Calculated properties

rock-salt BaSe
functional: vdW-DF3-opt2
volume: 35.7 Å³ per atom
experimental value: volume = 35.94 Å³/atom (diffraction)

Na2In2GeSe6 [Cc, no. 9]
functional: hybrid DFT (HSE06)
calculated least direct gap: 2.49 eV
experimental value: optical gap = 2.47 eV (at an unstated temperature)

Na2Mg(CO3)2 [R-3], on the r2SCAN structure
functional: RPA
remark: Reuss's bound; only a stand-in for this quantity
bulk modulus: 74 GPa
experimental value: bulk modulus = 71.1 GPa (single crystal, synchrotron single-crystal XRD in a diamond-anvil cell to 13.7 GPa)

Ce15B8N25 [R-3c]
functional: revPBE+D3
lattice constant a: 13.977 Å
lattice constant c: 20.677 Å
experimental value: a = 14.5, c = 21.155 Å (diffraction)

cubic Laves phase HoRh2
functional: B3LYP
formation energy: -0.95 eV per atom

Rb4Ge(P2S6)2 [C2/c, no. 15]
functional: DFT (r2SCAN)
calculated least direct gap: 2.56 eV

orthorhombic LiInS2, geometry optimized with r2SCAN
functional: hybrid DFT (HSE06)
calculated band gap: 3.32 eV
experimental value: band gap = 3.59 eV (298 K)

A15 Nb3Sn
functional: DFT (PBE)
lattice constant a: 5.318 Å
experimental value: a = 5.289 Å (A15, stoichiometric composition)

YMnO3 [P63cm, no. 185]
functional: r2SCAN+rVV10
spin moment of Mn: 3.16 μB
experimental value: ordered moment = 3 μB (hexagonal ferroelectric, for Mn, neutron diffraction)

powellite (CaMoO4)
functional: DFT-LDA
bulk modulus: 95 GPa
experimental value: bulk modulus = 80.5 GPa (single crystal, 298 K, Reuss value from single-crystal elastic constants)

YbAgGe [P-62m, no. 189]
functional: vdW-DF-cx
isotropic shear modulus: 37.2 GPa
isotropic Young's modulus: 96.7 GPa
isotropic Poisson's ratio: 0.298
elastic constant C11: 119 GPa
elastic constant C12: 50.9 GPa
elastic constant C13: 67.5 GPa
experimental value: C11 = 61.8 GPa (ZrNiAl type, single crystal, 4.2 K, ultrasonic phase comparison)

Ba4Ga4SnSe12 [P-421c, no. 114]
functional: DFT (r2SCAN)
lattice constant a: 13.782 Å
lattice constant c: 6.539 Å
experimental value: a = 13.607, c = 6.51 Å (tetragonal)

brucite Mg(OH)2
functional: DFT-LDA
elastic constant C33: 111 GPa
elastic constant C44: 37.0 GPa
elastic constant C66: 65.8 GPa
experimental value: C33 = 46.3 GPa (brucite, trigonal, single crystal, 300 K, Brillouin scattering), C44 = 21.7 GPa (brucite, trigonal, single crystal, 300 K, Brillouin scattering)

RbAg2SbS4 [P3221, no. 154]
functional: r2SCAN, corrected for spin-orbit coupling
calculated least direct gap: 1.16 eV

Rh [Fm-3m]
functional: BEEF-vdW
bulk modulus: 236 GPa
experimental value: bulk modulus = 269 GPa

hetaerolite (ZnMn2O4)
functional: DFT (PBEsol)
remark: the highest of several in any direction
LO phonon at Γ: 672 cm⁻¹

NaSi3BO8 [P-1, no. 2]
functional: optB88-vdW
isotropic shear modulus: 48.3 GPa
isotropic Young's modulus: 120 GPa
isotropic Poisson's ratio: 0.238
elastic constant C11: 216 GPa
elastic constant C12: 15.1 GPa
elastic constant C13: 50.4 GPa

NbS2Cl2 [C2/m, no. 12]
functional: DFT-LDA
formation energy: -1.23 eV per atom

cubic perovskite KMgF3
functional: B3LYP
electronic permittivity: 1.98
experimental value: electronic permittivity = 1.85 (single crystal, infrared reflectivity at room temperature)

K2WO4 [C2/m]
functional: DFT (PBEsol)
lattice constant a: 12.325 Å
lattice constant b: 6.098 Å
lattice constant c: 7.520 Å
cell angle β: 115.97 degrees
experimental value: a = 12.39, b = 6.105, c = 7.56 Å (crystal structure determination, on the paper's own axes)

Ba3GeS5 [Pnma]
functional: LAK
lattice constant a: 12.251 Å
lattice constant b: 9.656 Å
lattice constant c: 8.803 Å
experimental value: a = 12.053, b = 9.55, c = 8.598 Å (296 K, diffraction, on the paper's own axes)

Tl2Te3 [Cc, no. 9]
functional: revTPSS
formation energy: -0.15 eV per atom
experimental value: Tl2Te3 (C2/c): formation enthalpy = -90.2 kJ/mol (at 298 K, by electromotive force measurements)

Zn2P2S6 [C2/m, no. 12], structure from r2SCAN with the rVV10 vdW correction
functional: CAM-B3LYP
calculated band gap: 5.97 eV
experimental value: optical gap = 3.4 eV

KCN [Pmmn, no. 59]
functional: hybrid DFT (HSE06)
volume: 23.1 Å³ per atom